According to DFT-r2SCAN, KSb (potassium antimonide) (P2₁/c, No. 14) has a B0 of 16 GPa. At the DFT-r2SCAN level, HfNb2C2 (R-3m) shows a B0 of 235 GPa. According to r²SCAN+U, Mn2Ge3O8 (P4332) has a B0 of 152 GPa. At the DFT-r2SCAN level, W3Ni2N (P4132) shows a B0 of 327 GPa. According to r²SCAN+rVV10, Sc₄TiN₅ (scandium titanium nitride) (I4/mmm, No. 139) has a B0 of 230 GPa. According to DFT-r2SCAN, intermetallic Cu₅Au₆In (P2/m, No. 10) has a B0 of 146 GPa. According to DFT-r2SCAN, Ba2EuNbO6 (C2/m) has a B0 of 136 GPa. According to DFT-r2SCAN, HfTa₂N (hafnium tantalum nitride) (P4/nmm, No. 129) has a B0 of 225 GPa. At the DFT-r2SCAN level, Li2In5 (C2/m) shows a B0 of 40 GPa. At the DFT-r2SCAN level, Hf₃Te (hafnium telluride) (I4̄, No. 82) shows a B0 of 122 GPa. According to r²SCAN+rVV10, alpha-GeS has a B0 of 31 GPa. In experiments on GeS (Pnma), the bulk modulus is 40.7 GPa (alpha-SnS type). According to DFT-r2SCAN, Sc₂Si₃ (scandium silicide) (Fdd2, No. 43) has a B0 of 108 GPa. At the DFT-r2SCAN level, intermetallic La₄Pt₃Ag (Pmm2, No. 25) shows a B0 of 78 GPa. At the r²SCAN+U level, GeO₂ (P3̄1m, No. 162) shows a B0 of 256 GPa. Experimentally, GeO2 (P42/mnm) has a bulk modulus of 247 GPa (powder, diamond-anvil X-ray diffraction). According to DFT-r2SCAN, Ca₂Hf₃O₈ (calcium hafnium oxide) (C2/m, No. 12) has a B0 of 126 GPa. At the DFT-r2SCAN level, BFMg₂O₃ (Pnma, No. 62) shows a B0 of 132 GPa. At the DFT-r2SCAN level, Nb₂Cr₂C₃ (niobium chromium carbide) (C2/m, No. 12) shows a B0 of 229 GPa. At the DFT-r2SCAN level, V3CP (Cmcm) shows a B0 of 238 GPa. According to DFT-r2SCAN, intermetallic Sr₂Au₅Zn₅ (Cmmm, No. 65) has a B0 of 86 GPa. At the DFT-r2SCAN level, AlZr₃N₄ (aluminum zirconium nitride) (Pm3̄m, No. 221) shows a B0 of 243 GPa. According to DFT-PBEsol, intermetallic Sc₅Mg₄ (I4/mmm, No. 139) has a B0 of 48 GPa. According to DFT-r2SCAN, CeZr₇O₁₆ (cerium zirconium oxide) (P4̄m2, No. 115) has a B0 of 185 GPa. At the r²SCAN+rVV10 level, Hf₃PSe₃ (I4₁32, No. 214) shows a B0 of 87 GPa. According to DFT-PBEsol, intermetallic La₃Mg₂Ga₉ (Immm, No. 71) has a B0 of 69 GPa. At the r²SCAN+U level, CaCrLaMoO₆ (Pc, No. 7) shows a B0 of 186 GPa. At the DFT-r2SCAN level, BNa₃S₃ (C2/c, No. 15) shows a B0 of 23 GPa. According to DFT-r2SCAN, SrBi₂O₆ (strontium bismuth oxide) (P3̄1m, No. 162) has a B0 of 83 GPa. According to DFT-r2SCAN, Ra5Ta4O15 (P-3m1) has a B0 of 119 GPa. According to r²SCAN+rVV10, La₄BiTe₇ (lanthanum bismuth telluride) (P4̄m2, No. 115) has a B0 of 58 GPa. According to DFT-r2SCAN, intermetallic PrZnGa₃ (I4mm, No. 107) has a B0 of 79 GPa. According to r²SCAN+rVV10, intermetallic PrPd₂Sn₄ (Cmcm, No. 63) has a B0 of 90 GPa. According to DFT-r2SCAN, As₄O₁₂Sn (Pbcn, No. 60) has a B0 of 51 GPa.